## Mo2TaW2N5 (molybdenum tantalum tungsten nitride) [P3m1]
PBEsol results
lowest Γ-point phonon frequency excluding acoustic modes (imaginary reported as negative): 63.07 cm^-1
ρab (phonon-limited, 300 K): 35.58 μΩ cm
phonon-induced electrical resistivity in the c direction at 300 K: 49.64 μΩ cm
electron-phonon coupling strength λ: 1.193
electron mean free path at 300 K: 2.387 nm

## LaScMo10 intermetallic [I4/mmm]
PET-OMAD-S (machine-learned potential) results
vt (polycrystal): 2.689 km s⁻¹
Debye temperature from elastic constants: 351.4 K

## double perovskite Sr2AlTaO6 [Fm-3m]
HSE06 results
unit cell dimension a: 7.785 Å
density: 6.747 g cm⁻³
average nearest-neighbor distance ⟨dNN⟩: 2.089 Å
distance from aluminum to the closest atom in its first coordination shell: 1.915 Å
longest Al bond length in the first coordination shell: 1.915 Å
expt.: a = 7.791 Å (double perovskite)

## Zr4TiGa intermetallic [P4/mmm]
MACE-MPA-0 (machine-learned potential) results
remark: doubtful: it relaxed to a cell whose proportions differ from the given one's by over 8%; without LO-TO splitting
top zone-centre optical mode: 175 cm^-1

## Cd5ZnSe4Te2 [Cm]
PBEsol results
volume: 29.0 Å3/atom

## Ti3Ru intermetallic [P4/mmm]
PBEsol results
density of electronic states g(E) within roughly 0.2 eV on either side of the Fermi level: 1.263 states/eV per atom
average vF: 2.849 10⁵ m/s
direction-averaged Drude plasma frequency: 4.671 eV
basal-plane Drude plasma energy ħω_p: 4.984 eV
intraband plasma energy for polarisation parallel to the c axis: 3.973 eV
direction-averaged resistivity scaling figure of merit (ρ0λ): 7.987 10⁻¹⁶ Ω m²

## Pb2Sn2Te2SSe [Cm]
r2SCANh results
remark: doubtful: it includes the strain energy of another functional's geometry
energy relative to the composition-weighted average of Pb2Sn2S3Se and Pb2Sn2Te3Se in their Cm forms: 11.79 meV per atom

## Ti3MoGe2 (titanium molybdenum germanide) [P-3m1]
PET-OMat-S (machine-learned potential) results
Hill shear modulus: 53.27 GPa
Hill Young's modulus EH: 143.3 GPa
C11: 236.3 GPa
C12: 146.8 GPa
C13: 64.97 GPa
C33: 359.3 GPa

## Rb2SnBrI3 [Immm], in the Cs2SnBrI3 lattice
GW (G0W0@HSE06) results
calculated band gap: 2.21 eV

## γ-CuI, external pressure of 0.5 GPa
PET-OMAD-S (machine-learned potential) results
incompressibility: 51 GPa
expt.: CuI (F-43m): bulk modulus = 36.6 GPa (powder, high-pressure neutron diffraction)

## ZnMg3SeTeS2 [Pmm2]
r2SCAN results
remark: doubtful
harmonic mean of the directional hole effective masses: 0.668 m₀

## Rb2PtSe2 [Immm], +3.6% biaxial strain in the (100) plane, other dimensions held
SOGGA results
remark: without LO-TO splitting
top zone-centre optical mode: 218 cm^-1

## K2ZnCl4 (potassium zinc chloride) [I4/mmm], in the Rb2ZnCl4 lattice
BEEF-vdW results
lowest Γ-point phonon frequency excluding acoustic modes (imaginary reported as negative): -47.05 cm^-1

## CdTe (cadmium telluride), applied [001]–[110] shear of +4.5%
optB88-vdW results
total energy per atom referenced to zero strain: 3.838 meV per atom
shearing stress (τ): 0.747 GPa

## Al4P2AsSb [Amm2], (001)-plane biaxial strain: -0.75%
LDA results
volume: 22.4 Å3/atom

## BSeCl [Amm2], -1% uniaxial strain along [010]
PET-OMAD-S+D3(BJ) (machine-learned potential) results
remark: doubtful: it relaxed to a cell whose proportions differ from the given one's by over 8%; without LO-TO splitting
top zone-centre optical mode: 992 cm^-1